DFT results

Fe3Co3Ni [I4mm], +1.2% biaxial strain in the (110) plane
functional: r²SCAN
lattice constant a: 2.473 Å
lattice constant c: 25.81 Å
density: 8.486 g/cm³
mean distance to the nearest neighbour: 2.463 Å
shortest distance from Fe to its first shell of neighbours: 2.473 Å
longest distance from Fe to its first shell of neighbours: 2.662 Å

Pb5S2SeTe2 [I4mm]
functional: HSE06
lattice constant a: 4.411 Å
lattice constant c: 32.03 Å
density: 7.645 g/cm³
mean distance to the nearest neighbour: 2.927 Å

C10H10Cl4N2Pt [C2/m], at 3 GPa
functional: r²SCAN+D3(BJ)
lattice constant a: 9.585 Å
lattice constant b: 11.38 Å
lattice constant c: 6.607 Å
density: 2.970 g/cm³
mean distance to the nearest neighbour: 1.319 Å
shortest distance from H to its first shell of neighbours: 1.029 Å
expt.: C10H10Cl4N2Pt (C2/m): b = 11.695 Å (single crystal, 173 K, single-crystal X-ray diffraction, on the paper's own axes)

HfPd2In [P4/mmm], +0.8% biaxial strain in the (001) plane
functional: r²SCAN
lattice constant a: 3.393 Å
lattice constant c: 6.331 Å
density: 11.53 g/cm³
mean distance to the nearest neighbour: 2.840 Å
shortest distance from Pd to its first shell of neighbours: 2.803 Å
longest distance from Pd to its first shell of neighbours: 2.950 Å

Sc3Hf2ZrRu3Ir3 [Imm2]
functional: r²SCAN
lattice constant a: 4.569 Å
lattice constant b: 13.70 Å
lattice constant c: 6.449 Å
density: 12.04 g/cm³
mean distance to the nearest neighbour: 2.786 Å
shortest distance from Sc to its first shell of neighbours: 2.780 Å

CrB2 [R-3m], -2.4% biaxial strain in the (10-10) plane
functional: r²SCAN
lattice constant a: 2.912 Å
lattice constant c: 18.65 Å
density: 5.450 g/cm³
mean distance to the nearest neighbour: 1.830 Å
shortest distance from Cr to its first shell of neighbours: 2.049 Å
longest distance from Cr to its first shell of neighbours: 2.197 Å
expt.: unstrained CrB2 (P6/mmm): density = 5.2 g/cm³

SrCuAsF [P4/nmm]
functional: r²SCAN
lattice constant a: 4.101 Å
lattice constant c: 8.625 Å
density: 5.612 g/cm³
mean distance to the nearest neighbour: 2.456 Å

Sn5Pb3Si2 [Imm2]
functional: r²SCAN
lattice constant a: 4.521 Å
lattice constant b: 4.562 Å
lattice constant c: 32.70 Å
density: 6.262 g/cm³
mean distance to the nearest neighbour: 2.754 Å
shortest distance from Si to its first shell of neighbours: 2.676 Å

LaCo2P [Cmmm], no spin
functional: PBEsol
lattice constant a: 3.758 Å
lattice constant b: 16.89 Å
lattice constant c: 3.915 Å
density: 7.693 g/cm³
mean distance to the nearest neighbour: 2.434 Å

beta-WB [Cmcm], +2.4% biaxial strain in the (001) plane
functional: r²SCAN
lattice constant a: 3.237 Å
lattice constant b: 8.653 Å
lattice constant c: 3.035 Å
density: 15.21 g/cm³
mean distance to the nearest neighbour: 2.088 Å
shortest distance from W to its first shell of neighbours: 2.334 Å
expt.: WB (oC8, Cmcm): a = 3.19 Å (on the paper's own axes); unstrained WB (β, Cmcm): density = 16 g/cm³

In2Al3N5 [C2/m], +1% biaxial strain in the (001) plane
functional: r²SCAN
lattice constant a: 10.17 Å
lattice constant b: 3.072 Å
lattice constant c: 7.561 Å
density: 6.176 g/cm³
mean distance to the nearest neighbour: 2.054 Å
shortest distance from Al to its first shell of neighbours: 1.970 Å

LiHg2InSe2S2 [P-4], +2% biaxial strain in the (001) plane
functional: r²SCAN
lattice constant a: 6.033 Å
lattice constant c: 11.55 Å
density: 5.887 g/cm³
mean distance to the nearest neighbour: 2.522 Å
shortest distance from In to its first shell of neighbours: 2.497 Å
longest distance from In to its first shell of neighbours: 2.598 Å

Mg2CrTaN4 [P2/m], +0.75% uniaxial strain along [100]
functional: HSE06
lattice constant a: 5.237 Å
lattice constant b: 3.043 Å
lattice constant c: 5.307 Å
density: 7.008 g/cm³
mean distance to the nearest neighbour: 2.118 Å
shortest distance from Mg to its first shell of neighbours: 2.187 Å

EuI3O9 [P2_1/c]
functional: PBEsol
lattice constant a: 8.738 Å
lattice constant b: 5.785 Å
lattice constant c: 16.46 Å
density: 5.955 g/cm³
mean distance to the nearest neighbour: 1.886 Å
β of the conventional cell: 114.9 °
expt.: EuI3O9 (phase not stated): density = 5.65 g/cm³ (calculated X-ray density)

C12H4N2S2 [P-1]
functional: r²SCAN+D3(BJ)
lattice constant a: 3.788 Å
lattice constant b: 7.758 Å
lattice constant c: 16.86 Å
density: 1.644 g/cm³
mean distance to the nearest neighbour: 1.249 Å
expt.: a = 3.825, b = 7.828, c = 17.084 Å (150 K, X-ray diffraction, on the paper's own axes)

Rh4Cu2In2BC [I4/mmm]
functional: r²SCAN
lattice constant a: 5.774 Å
lattice constant c: 8.032 Å
density: 9.812 g/cm³
mean distance to the nearest neighbour: 2.179 Å
shortest distance from Cu to its first shell of neighbours: 1.977 Å
longest distance from Cu to its first shell of neighbours: 2.039 Å